EAM (force field) run on ordered Zr0.5Ti0.5Cu in #123 finished: volume = 15.3 Å³/atom
GFN1-xTB (tight binding) run on ZrGeSi4N8 in #1 finished: volume = 11.2 Å³/atom
SevenNet-0+D3(BJ) (machine-learned potential) run on Si2GeO6 in #21 finished: volume = 14.7 Å³/atom
PET-OMAD-S (machine-learned potential) run on body-centered tetragonal In (remark: doubtful: it relaxed to a cell whose proportions differ from the given one's by over 8%) finished: volume = 25.6 Å³/atom [measured: volume = 26.02 Å³/atom (diffraction)]